Computed values

Formula & Space group & System & experimental value & Theory & Result \\
\hline
SbGaSeTe2 & R3m & - & - & DFT-LDA & cell volume per atom 26.8 A^3/atom \\
monoclinic SnGeBi$_{4}$Se$_{8}$ & C2/m & - & - & GFN1-xTB (tight binding) & cell volume per atom 24.2 A^3/atom \\
Ba2ScNbO6 & P4/mmm & - & - & SevenNet-l3i5 (machine-learned potential) & cell volume per atom 14.6 A^3/atom \\
hexagonal Ta$_{2}$Zr$_{3}$C$_{5}$ & P$\bar{6}$m2 & - & - & SevenNet-l3i5 (machine-learned potential) & bulk modulus B$_{0}$ 243 GPa \\
trigonal Al$_{2}$NP & P3m1 & -4.5% biaxial strain in the (0001) plane & - & optB88-vdW & E$_{strain}$ 49.64 meV per atom; average in-plane stress (σ$_{xx}$ + σ$_{yy}$)/2 (tensile > 0) -12.31 GPa \\
Sb₂SSeTe & R3m, rhombohedral & -0.75% biaxial strain in the (0001) plane & - & PBE+D3(BJ) & a 4.028 angstrom; lattice parameter c 28.43 angstrom; density 6.014 g cm⁻³; mean NN distance 2.849 angstrom; shortest center-to-vertex distance in the S coordination polyhedron 2.704 angstrom; longest S–X distance (X = first-shell neighbor) 2.704 angstrom \\
monoclinic YLuSi$_{2}$O$_{7}$ & C2 & -1.6% uniaxial strain along [001] & - & r²SCAN & hole effective mass (harmonic mean over directions) 2.360 m_e; E$_{strain}$ 1.428 meV per atom; uniaxial tensile stress (negative in compression) -2.047 GPa \\
HfPtS4 & P2/m & - & - & DFT-LDA & hole effective mass (harmonic mean over directions) 0.532 m_e; arithmetic mean of the Voigt and Reuss shear moduli 30.06 GPa; Young's modulus E in the Hill approximation 74.98 GPa; Poisson's ratio ν$_{H}$ in the Hill approximation 0.247 \\
YPtSb & F-43m & -1% biaxial strain in the (001) plane & unstrained YPtSb (F-43m): band gap = 0.16 eV (high-temperature resistivity) & HSE & calculated energy band gap 0.89 eV \\
orthorhombic Na$_{2}$KS$_{3}$ & Amm2 & +1.5% uniaxial strain along [100] & - & GGA-PBE & longest S–X distance (X = first-shell neighbor) 2.153 angstrom; mean transverse strain ε$_{trans}$ -0.322 % \\
Ba2ZrTiO6 & P4/mmm & +2% biaxial strain in the (100) plane & - & GGA-PBE & cell volume per atom 14.7 A^3/atom \\
trigonal InGaAs$_{2}$ & P3m1 & on the lattice of InGaSb2 & - & GGA-PBEsol & bulk modulus B$_{0}$ 17 GPa \\